Calculated properties

At the r2SCAN+D3(BJ) level, Ti2SnSe6 (P-3m1) shows a mean atomic volume of 23.4 Å³ per atom.
At the WC level, B1 lead telluride shows a mean atomic volume of 33.9 Å³ per atom. Measurements on it find a volume of 33.73 Å³/atom (diffraction).
According to DFT-r2SCAN, BaAlIn3 (I4mm, No. 107) has a mean atomic volume of 28.3 Å³ per atom.
According to r2SCAN+rVV10, VIrGa (I4mm) has a mean atomic volume of 13.6 Å³ per atom.
According to DFT-PBEsol, CaTiPd2 (P4/mmm) has a mean atomic volume of 18.2 Å³ per atom.
According to mBEEF, Sc3AlN4 (I4/mmm) (+0.5% biaxial strain in the (001) plane) has a mean atomic volume of 10.9 Å³ per atom.
According to PET-OMat-S (machine-learned potential), BaLaPd2Sb2 (P-3m1) has a mean atomic volume of 28.3 Å³ per atom.
According to DFT-r2SCAN, SrCuSb (P-6m2) has a mean atomic volume of 26.4 Å³ per atom.
At the HISS level, La4SnSe3 (I4/mmm, No. 139) (ε_[100] = -0.8%, uniaxial) shows a mean atomic volume of 30.0 Å³ per atom.
At the DFT-HSE06 level, KZnAs (P6_3/mmc, No. 194) shows a mean atomic volume of 26.8 Å³ per atom. As measured, it has a volume of 26.43 Å³/atom (diffraction).
At the BEEF-vdW level, TaCoRh (C2/m, No. 12) shows a mean atomic volume of 14.2 Å³ per atom.
According to PET-OMAD-S (machine-learned potential), Ti3BC3 (P4/mmm, No. 123) has a mean atomic volume of 9.7 Å³ per atom.
According to MS0, BeBiO3 (R3, No. 146) has a mean atomic volume of 12.8 Å³ per atom.
According to MACE-MPA-0+D3(BJ) (machine-learned potential), CsScS2 (P6_3/mmc, No. 194) (ε_[1-100] = -4.5%, uniaxial) has a mean atomic volume of 24.6 Å³ per atom.
According to DFT (LDA), RbCdYF6 (P312, No. 149) has a mean atomic volume of 18.5 Å³ per atom.
According to PET-OMAD-S+D3(BJ) (machine-learned potential), 4H-silicon carbide (P6_3mc, No. 186) (ε_[11-20] = +1.6%, uniaxial) has a mean atomic volume of 10.3 Å³ per atom. Measurements on unstrained SiC (R3m) find a volume of 10.33 Å³/atom (diffraction).
According to SevenNet-l3i5 (machine-learned potential), niobium monoboride (P2_1/m, No. 11) has a mean atomic volume of 11.6 Å³ per atom. As measured, NbB (Cmcm) has a volume of 11.39 Å³/atom (diffraction).
According to SCAN+rVV10, MgYIr2Ga2 (P-3m1, No. 164) (-1% biaxial strain parallel to (0001)) has a mean atomic volume of 17.0 Å³ per atom.
At the r2SCAN+D4 level, β-indium monoselenide shows a mean atomic volume of 29.9 Å³ per atom.
At the MACE-MPA-0+D3(BJ) (machine-learned potential) level, NaTaOCl4 (C2, No. 5) (-0.8% biaxial strain parallel to (100)) shows a mean atomic volume of 22.5 Å³ per atom.
According to HISS, Cd5SnS4Se2 (P-3m1, No. 164) has a mean atomic volume of 21.6 Å³ per atom.
At the PET-MAD-S 1.6 (machine-learned potential) level, Sn7Ge3Pb2 (P3m1) shows a mean atomic volume of 33.2 Å³ per atom.
According to DFT-PBEsol, Rb2PdF3Cl (Amm2, No. 38) has a mean atomic volume of 22.2 Å³ per atom.
According to PET-OMat-S+D3(BJ) (machine-learned potential), lanthanum sulfide (C2/c, No. 15) has a mean atomic volume of 30.2 Å³ per atom. As measured, La2S3 (Pnma) has a volume of 25.78 Å³/atom (diffraction).